Computed values

compound, space group, system, functional, remark, result, experiment
InAl4PAs4(010), #8, 6.1 Å thick film, DFT (LDA), -, computed bandgap 0.4 eV, -
Ir2ZnGa, #123, -, DFT-r2SCAN, -, ΔEf -0.4 eV/atom, -
MgAg2GeO4, I-4, "(100) surface, 5.0 Å film", DFT-PBEsol, -, ionization energy 5.6 eV, -
NbReS4, #2, "substitutional bismuth on the niobium site, substitution level 1/6", r2SCAN+rVV10+SOC, doubtful: it includes the strain energy of another functional's geometry, energy of substitution 4.6 eV, -
Y5Bi4Se(100), #87, 14.5 Å thick film, r2SCAN+D3(BJ)-ATM+SOC, -, work function 3.5 eV, -
WC-type NbN, #187, "substitutional ruthenium on the niobium site, substitution level 1/18", AM05, doubtful: it includes the strain energy of another functional's geometry, energy of substitution 3.7 eV, -
Au7Ag6, R-3m, "(10-11) surface, 13.9 Å film", DFT-HSE06, "doubtful: the k-mesh, or the interpolation on it, may be too coarse", "near-Fermi-level density of states (DOS, window half-width ≈ 0.2 eV) 0.219 states/eV per atom", -
K2AuI3Br2, P-1, -, r2SCAN+rVV10, doubtful: it includes the strain energy of another functional's geometry, ΔH_mix relative to K2AuI5 (C2/m) and K2AuBr5 (C2/m) -0.688 meV per atom, -
NaLiTe(100), #129, 13.4 Å thick film, GW (G₀W₀@r2SCAN), -, computed bandgap 3.9 eV, -
NiCuAl2, #225, "substitutional iron on the aluminum site, substitution level 1/16", DFT-r2SCAN, -, energy of substitution 1.0 eV, -
Sn3Si4C3, #1, -, HSE12s, -, "near-Fermi-level density of states (DOS, window half-width ≈ 0.4 eV) 0.159 states/eV per atom", -
Cu3InO6, #65, -, DFT-PBEsol, -, "near-Fermi-level density of states (DOS, window half-width ≈ 0.4 eV) 0.616 states/eV per atom; spin polarization near the Fermi level 0.47 %; highest spin magnetic moment among all atomic sites 0.202 μ_B", -
Pb2O3(001), #14, 7.2 Å thick film, HISS, -, computed minimum direct band gap 2.382 eV, -
K2N2F(010), #12, 7.6 Å thick film, BLYP, -, specific surface energy 0.3 J/m², -
MgSc3N, #1, "neutral missing scandium atom (site 1 of 6), supercell size: 30 atoms", DFT-HSE06, -, "near-Fermi-level density of states (DOS, window half-width ≈ 0.4 eV) 0.626 states/eV per atom", -
ordered Hf0.25Ti0.75O2, #8, "neutral missing oxygen atom (site 5 of 8), supercell size: 36 atoms", WC, -, computed largest energy gap near the Fermi level 2.142 eV; computed energy gap between occupied and unoccupied states 0.017 eV, -
ScTlGeCl6, P312, "(11-20) surface, 13.4 Å film", vdW-DF3-opt2, -, ionization energy 7.0 eV, -
Sc3Pd2Zn(110), #123, 4.7 Å thick film, HSEsol, -, computed bandgap 0.0 eV, -
Hf2PdSi2, #12, -, PET-OMat-S (machine-learned potential), -, lowest zone-center optical phonon frequency (negative if imaginary) 88.26 cm⁻¹, -
Co2PtNi, I4/mmm, "(100) surface, 3.6 Å film", DFT-r2SCAN, -, specific surface energy 2.3 J/m², -
ordered CdS0.5Se0.5(110), #141, 3.9 Å thick film, DFT-r2SCAN, -, E_vac − E_CBM 4.2 eV, -
NbGa(001), #141, 9.8 Å thick film, DFT (LDA), doubtful: it includes the strain energy of another functional's geometry, specific surface energy 2.2 J/m², -
Cu3NbS3Se, #160, "substitutional magnesium on the copper site, substitution level 1/12", r2SCAN+rVV10, -, net magnetic moment of the simulation cell (spin only) 1 μ_B; highest spin magnetic moment among all atomic sites 0.278 μ_B, -
ScPt5P, P4/mmm, "neutral Sc vacancy, 28-atom cell, from the pure elements", r2SCAN-L, doubtful: it includes the strain energy of another functional's geometry, defect formation enthalpy ΔHf 4.7 eV, -
BaPt3Cu2, #191, "neutral copper on the platinum site, supercell size: 36 atoms", HISS, -, "near-Fermi-level density of states (DOS, window half-width ≈ 0.4 eV) 0.204 states/eV per atom", -
PbN3Cl, #11, "substitutional sulfur on the chlorine site, substitution level 1/6", DFT-r2SCAN, -, "unit-cell edge length a 5.411 Å; cell length b 4.226 Å; unit cell dimension c 7.689 Å; ⟨dNN⟩ (dopant site, 16-fold coordination) 3.280 Å; volumetric strain based on volume per atom 0.606 %", -
Al8Si(101), #139, 10.8 Å thick film, DFT-r2SCAN, -, average nearest-neighbor distance 2.761 Å; separation of the film's two opposite outermost atomic planes 9.659 Å; shortest interatomic distance 2.727 Å, -
Ba2O(100), #129, 5.1 Å thick film, DFT-PBEsol, -, work function 2.1 eV, -
MgY3Pd2CuAl2, Amm2, "(110) surface, 7.5 Å film", DFT (LDA), -, "near-Fermi-level density of states (DOS, window half-width ≈ 0.2 eV) 0.679 states/eV per atom", -
Cs3AuGe4, Pmmn, -, DFT-PBEsol, -, atomic volume 35 Å^3/atom, volume 35.69 Å³/atom (diffraction)
HfTiSnSe5S, #8, -, HSE06+D3, -, computed bandgap 0.8 eV, -
MgCoZn12, C2/m, -, BEEF-vdW, -, "near-Fermi-level density of states (DOS, window half-width ≈ 0.4 eV) 0.266 states/eV per atom", -